AlCu2IN2 (100) [I-4m2], 5.7 Å film / DFT-PBE / E_vac − EF 5.02 eV
AuPt (10-10) [R-3m], 4.1 Å film / DFT-PBEsol / E_vac − EF 5.63 eV
AuLi2Sn (110) [F-43m], 6.8 Å film / DFT-PBEsol / E_vac − EF 4.03 eV
Cu2O3Sr (100) [Pmmn], 4.0 Å film / DFT-PBEsol / E_vac − EF 4.36 eV
Ge2Pt (010) [Pnnm], 12.6 Å film / DFT-PBE / E_vac − EF 4.55 eV
hcp Ru (0001), 12.9 Å film / DFT-PBE / E_vac − EF 5.02 eV [lab value: work function = 5.4 eV ((0001) face)]
CrB-type NiZr (001), 8.1 Å film / DFT-PBEsol / E_vac − EF 3.36 eV
Ni (311) [Fm-3m], 14.5 Å film / DFT-PBE / E_vac − EF 4.25 eV [lab value: Ni (A1 (fcc), Fm-3m): work function = 5.01 eV (photoelectric emission)]
Al2C2TiV3 (11-20) [P3m1], 5.8 Å film / DFT-PBEsol / E_vac − EF 3.79 eV
Ge2SbScSe5 [P3m1], two-dimensional (2D) nanosheet, 2 layers / vdW-DF-C09 (remark: doubtful) / E_vac − EF 4.04 eV
orthorhombic PtSi [Pnma], (001) surface, 9.0 Å film / DFT-PBE / E_vac − EF 4.80 eV [lab value: PtSi (Pnma): work function = 5.4 eV (300 K)]
GaSbP6 [R3m], (11-20) surface, 10.9 Å film / DFT (r2SCAN) / E_vac − EF 4.79 eV
CNNbTi (010) [C2/m], 7.7 Å film / DFT-PBEsol / E_vac − EF 3.60 eV
CaGa2C2 [P2/m], (110) surface, 7.7 Å film / DFT-PBEsol / E_vac − EF 3.50 eV
Ti2Ga [P63/mmc], (10-10) surface, 11.6 Å film / vdW-DF-C09 / E_vac − EF 3.65 eV
3R-MoSSe, two-dimensional (2D) nanosheet, 4 layers / PBE+D3(BJ) (remark: doubtful) / E_vac − EF 5.75 eV